Calculated properties

According to DFT (r2SCAN), the Mo-Ir compound MoIr3 (P6_3/mmc, No. 194) has a length of lattice vector a of 5.503 Å, a c-axis length of 4.387 Å, a density of 19.41 g/cm³, a mean distance to the closest neighbouring atom of 2.707 Å and a minimum nearest-neighbour distance of 2.707 Å. Measurements on MoIr3 (P63/mmc) find a = 5.487, c = 4.385 Å (polycrystal, X-ray powder diffraction).
According to DFT (PBEsol), KLaSSe (R3m) has a formation enthalpy of -1.9 eV/atom.
According to PET-OMat-S (machine-learned potential), the (001) surface of CrSbSe (P213) (9.4 Å film) has a surface energy γ of 0.6 J/m^2.
At the DFT-LDA level, the (100) facet of Zr-Fe-Cu compound Zr3FeCu (C2/m, No. 12) (film thickness 7.8 Å) (remark: doubtful: it includes the strain energy of another functional's geometry) shows a surface energy γ of 2.0 J/m^2.
At the DFT (PBEsol) level, the Ta-W-Mo compound Ta3W3Mo2 (Amm2, No. 38) shows a DOS within ~0.4 eV of EF of 0.557 states/eV per atom.
According to hybrid DFT (HSE06), Ta2CN (P-6m2, No. 187) has a DOS within ~0.4 eV of EF of 0.420 states/eV per atom.
According to DFT (PBEsol), the (10-10) facet of manganese copper germanide (Mn3Cu4Ge2) (P-62m, No. 189) (film thickness 6.0 Å) has a surface energy γ of 1.5 J/m^2.
According to DFT (r2SCAN), a neutral native Se interstitial in Y4TeSe2 (R-3m, No. 166) (relative to the pure elements, supercell of 28 atoms) has a defect formation energy of -3.6 eV.